Within v2-sregTM, Pd4NiIn5 (space group P4/mmm) is found to have a calculated energy gap of 0.00 eV.
hexagonal Mg₃YSc₃ (space group P6₃/m) was studied in r2SCAN+D3(BJ)-ATM, where its mean atomic volume equals 24.8 Å³/atom.
A Sb_Se center (next to 1 La, 3 Na and 2 Y) in monoclinic Na₂LaYSe₄ (space group P2/m) (on 1 of 16 sublattice sites) was studied in DD-r2SCANH, where its total spin magnetic moment of the cell equals 1 Bohr magnetons and its maximum spin magnetic moment on a single atom equals 0.486 Bohr magnetons.
Cd substituting for Al in Rh3Al (space group P4/mbm) (1 in 8) was studied in r2SCAN meta-GGA, where its near-Fermi-level density of states (DOS, window half-width ≈ 0.4 eV) equals 0.853 states/eV per atom.
rhombohedral Pb₆Sn₂Se₂AsTe₅ (space group R3m) (middle one of the dopant pairs) was studied in MACE-MPA-0 (machine-learned potential) (remark: doubtful: the cell, or its vacuum, may be too small for this result), where its binding energy E_b of the defect pair (negative for attraction) equals 0.085 eV.
Within HSE06 hybrid DFT, a (100)-oriented tetragonal TiPt₃ surface (space group I4/mmm) (3.9 Å thick layer) is found to have a work function of 4.99 eV. Experiment gives TiPt3 (Pm-3m) a work function of 5.02 eV (single crystal, (111) face, ultraviolet photoelectron spectroscopy).
Within r2SCAN+rVV10, a neutral K_Ag center in trigonal KAg₂FeV₂O₈ (space group P-3) (vs. pure elements, 42 atoms/cell) (remark: not the ground state; doubtful: it includes the strain energy of another functional's geometry) is found to have a ΔE_f of -2.78 eV.
Within MS-PBEl, a Ta_Ni center in B2 nickel monoaluminide (on 1 of 16 sublattice sites) (remark: doubtful: it includes the strain energy of another functional's geometry) is found to have a substitution energy of 2.93 eV.